DFT results

Formula & Space group & System & Method & Remark & Result & expt. \\
\hline
AgKSiO$_{3}$ & C2/c & (001) face, 5.0-Å-thick slab & r2SCAN & - & calculated bandgap energy 2.93 eV & - \\
Ga$_{2}$TeSe & R3m & - & HSE06@PBE & doubtful: the step to a band edge, which was taken from another method's bands, may not hold here & calculated bandgap energy 0.64 eV & GaTe0.5Se0.5 (alloy, monoclinic, C2/m): band gap = 1.8 eV (nanostructure, photoluminescence) \\
AlInSe$_{3}$ & R3c & - & PET-OMat-S+D3(BJ) (machine-learned potential) & - & c$_{44}$ 22.86 GPa; VRH Poisson's ratio 0.325; aggregate compressional wave velocity V$_{P}$ 4.383 km s⁻¹; transverse sound velocity v$_{t}$ of the polycrystalline aggregate 2.234 km s⁻¹; θ$_{D}$ from the mean sound velocity 263.1 K & - \\
zinc-blende gallium(III) nitride & F$\bar{4}$3m & (110) face, 4.8-Å-thick slab & vdW-DF & - & EA 4.36 eV & GaN (wurtzite, P63mc): electron affinity = 4.1 eV (298 K) \\
vanadia (V$_{2}$O$_{5}$) & - & (010)-oriented film, ca. 12 Å thick, outermost oxygen exchanged for selenium & HSE06 & - & ionization potential 6.69 eV & - \\
cuprite (dicopper oxide) & - & (111) face, 7.3-Å-thick slab & vdW-DF-C09 & doubtful: it includes the strain energy of another functional's geometry & specific surface energy 1.18 J/m2 & - \\
wurtzite ZnO & P63mc & (10-10) surface, 11.4 Å film & PBEsol+D3 & - & EA 4.80 eV & electron affinity = 4.6 eV ((10-10) face) \\
Mg6SeSTe4 & Cm & - & PBEsol & - & orientationally averaged effective hole mass (harmonic average) 0.303 mₑ; E$_{mix}$ (ref. Mg$_{3}$SeTe$_{2}$ and Mg$_{3}$STe$_{2}$, both C2/m) 0.738 meV per atom & - \\
WSTe & P3m1 & $\mathrm{V_{W}}$[0] defect (site 1 of 4), 36-atom supercell, elemental reference states & r2SCAN & doubtful: it includes the strain energy of another functional's geometry & formation enthalpy 2.26 eV & - \\
Sb$_{6}$SSe$_{4}$Te$_{4}$ & - & $\mathrm{Si_{Sb}}$ defect (site 3 of 4) in a sheet, 16.7% Si doping & PBEsol+D3(BJ) & doubtful & workfunction 4.62 eV & - \\
GaIn$_{5}$Te$_{3}$Se$_{3}$ & Cm & 2D sheet, 2-layer stack & r2SCAN & doubtful & ionization potential 5.49 eV & - \\
Ga5Al2Sb7 & Imm2 & In substituting for Ga (site 1 of 3), 1 in 10 & PBEsol & - & substitution energy E$_{sub}$ 0.14 eV & - \\
MgZnBr3Cl & P-1 & - & PBE+D3(BJ) & - & mass density 4.055 g/cm³; mean nearest-neighbour (NN) spacing 2.575 Å; a-axis length 6.549 Å; b-axis length 7.443 Å; unit-cell edge length c 7.444 Å; average bond length from Cl to its 3 closest atoms 2.528 Å & - \\
SnSi$_{3}$Ge$_{4}$ & Cm & - & PBEsol & - & atomic volume 23.1 Å^3/atom & - \\
MoTiGe$_{2}$Si$_{2}$ & C2 & (100) face, 6.3-Å-thick slab & PBE & - & density of states within about 0.2 eV of the Fermi energy 0.695 states/eV per atom & - \\
SnHgMg$_{6}$ & P4/mmm & $\mathrm{Ga_{Sn}}$ defect, 1/4 substitution & PET-MAD-S 1.6 (machine-learned potential) & - & substitution energy E$_{sub}$ 0.26 eV & - \\